Computed values

At the r2SCAN-L level, the Sr-Ca-Zn compound Sr4CaZn [P4/mmm] shows a volume of 43.5 Å³/atom.
According to DFT (PBEsol), lanthanum platinum silicide (LaPt2Si2) [I4/mmm] has a volume of 17.9 Å³/atom.
According to hybrid DFT (HSE06), the Nb-V-Mo compound NbVMo4 [P21/m] (-1.2% (001) biaxial strain) has a volume of 15.2 Å³/atom.
At the MACE-MPA-0 (machine-learned potential) level, Sr2In2O2S3 [C2/m] shows a volume of 21.6 Å³/atom.
According to DFT (PBEsol), Y4BiSb3 [Cmmm] (at 1 GPa) has a volume of 28.6 Å³/atom.
According to MS-PBEl, lead cadmium tin selenide (Pb2Cd3SnSe6) [P3m1] has a volume of 25.9 Å³/atom.
At the r2SCAN+D3(BJ) level, gray antimony (Sb) shows a volume of 30.5 Å³/atom. In the lab, it shows a volume of 29.96 Å³/atom (4 K, diffraction).
According to DFT (r2SCAN), the Ti-Co compound TiCo7 [P-6m2] (remark: doubtful) has a volume of 11.1 Å³/atom.
At the PET-MAD-S 1.6 (machine-learned potential) level, platinum copper phosphide (Pt5CuP) [P4/mmm] (uniaxially strained by -1.2% along [100]) shows a volume of 14.8 Å³/atom.
At the mBEEF level, hafnium sulfide (Hf3S) [P6322] shows a volume of 20.1 Å³/atom.
At the DFT (PBEsol) level, Sn5S3Te2 [Immm] shows a volume of 26.6 Å³/atom.
At the rev-vdW-DF2 level, boron monosulfide [P63mc] shows a volume of 11.8 Å³/atom.